{"formula": "Sn₅C₂Si₃", "sg": "R3m", "xc": "hybrid DFT (HSE06)", "formation energy per atom [eV/atom]": 0.87}
{"formula": "YMn₂Ga₂", "sg": "I4/mmm", "xc": "BEEF-vdW", "remark": "not the ground state", "formation energy per atom [eV/atom]": -0.28}
{"formula": "KGaO₂ (potassium metagallate)", "sg": "Pna2₁", "xc": "DFT-PBEsol", "formation energy per atom [eV/atom]": -1.88}
{"formula": "SnPt3Ge2", "sg": "P6/mmm", "xc": "DFT (r2SCAN)", "formation energy per atom [eV/atom]": -0.21}
{"formula": "Hf₄RhAg", "sg": "P4/mmm", "xc": "DFT (r2SCAN)", "formation energy per atom [eV/atom]": -0.37}
{"formula": "HfZrTa₂V₄Ge₄", "sg": "I4mm", "xc": "BLYP", "remark": "doubtful: it includes the strain energy of another functional's geometry", "formation energy per atom [eV/atom]": -0.33}
{"formula": "SrCaAu2", "sg": "Fm-3m", "xc": "DFT (r2SCAN)", "formation energy per atom [eV/atom]": -0.77}
{"formula": "CsRb3K2As2", "sg": "P3m1", "xc": "WC", "remark": "doubtful: it includes the strain energy of another functional's geometry", "formation energy per atom [eV/atom]": -0.30}
{"formula": "SrPb₄SeS₄", "sg": "Imm2", "xc": "DFT (r2SCAN)", "formation energy per atom [eV/atom]": -1.04}
{"formula": "C15 NdIr₂", "lab value": "formation enthalpy -202.8 kJ/mol (powder, direct synthesis calorimetry)", "xc": "MACE-MPA-0 (machine-learned potential)", "formation energy per atom [eV/atom]": -0.70}
{"formula": "AgAuZnSiSe₄", "sg": "I4̄", "xc": "PET-MAD-S 1.6+D3(BJ) (machine-learned potential)", "formation energy per atom [eV/atom]": -0.34}
{"formula": "HgZnPb₂Bi₄", "sg": "I4̄", "xc": "DFT (LDA)", "formation energy per atom [eV/atom]": 0.16}
{"formula": "Mo₄Ir₃Pt", "sg": "Fmm2", "xc": "DFT (r2SCAN)", "formation energy per atom [eV/atom]": -0.35}
{"formula": "Hf₄CN₂", "sg": "I4/mmm", "xc": "DFT-PBEsol", "formation energy per atom [eV/atom]": -1.39}
{"formula": "BaCa₂Sr₃F₆", "sg": "C2/m", "xc": "hybrid DFT (HSE06)", "formation energy per atom [eV/atom]": -2.88}
{"formula": "V₂Pd", "sg": "P4/nmm", "xc": "SCAN", "remark": "doubtful: it includes the strain energy of another functional's geometry", "formation energy per atom [eV/atom]": -0.23}